Calculated properties

## Cu4MgSn (P-6m2), at 10 GPa
DFT-r2SCAN results
cell volume per atom: 13.3 Å3/atom

## Ga5AsSb4 (I-4m2)
DFT-PBE results
cell volume per atom: 28.7 Å3/atom

## SnPbZn2 (Pm)
optB86b-vdW results
cell volume per atom: 22.4 Å3/atom

## klockmannite cupric selenide (P6_3/mmc), at 2.5 GPa
optB88-vdW results
cell volume per atom: 20.4 Å3/atom
expt.: CuSe (P63/mmc) at ambient pressure: volume = 19.31 Å³/atom (diffraction)

## BSbO4 (P3_121)
revTPSS results
cell volume per atom: 11.5 Å3/atom

## ordered AlP0.5As0.5 (Pmn2_1), -0.8% biaxial strain in the (001) plane
GFN1-xTB (tight binding) results
cell volume per atom: 21.2 Å3/atom

## CuVBr2F (P2/m), at 2.5 GPa
DFT (LDA) results
cell volume per atom: 18.0 Å3/atom

## FeZr6Te2 (P-62m), -3% biaxial strain in the (0001) plane
DFT-PBE results
cell volume per atom: 20.6 Å3/atom

## SnGe2Te3 (P-3m1), +2% biaxial strain in the (0001) plane
DFT-PBE results
cell volume per atom: 29.7 Å3/atom

## ordered In0.75Ga0.25N (P6_3mc), +1% biaxial strain in the (10-10) plane
DFT (LDA) results
cell volume per atom: 14.2 Å3/atom

## Al2LuLaO6 (P4/mmm), at 3 GPa
PET-OMat-S (machine-learned potential) results
cell volume per atom: 10.4 Å3/atom

## HfSiO4 (Cmmm)
DFT-PBEsol results
cell volume per atom: 10.1 Å3/atom
expt.: HfSiO4 (I41/amd): volume = 10.73 Å³/atom (diffraction)